Calculated properties

## orthorhombic RuCo4Si10 (Immm), biaxial ε_∥ = -1.5%, (001) plane
DFT-PBE results
longest distance from Co to its first shell of neighbours: 2.331 Å
strain normal to the (001) plane: 1.569 %

## tetragonal H2O (P42nm), +3.6% uniaxial deformation along [001]
r2SCAN+D3(BJ) results
remark: doubtful
volume: 6.0 Å³/atom
experiment: unstrained H2O (R-3): volume 8.45 Å³/atom (diffraction)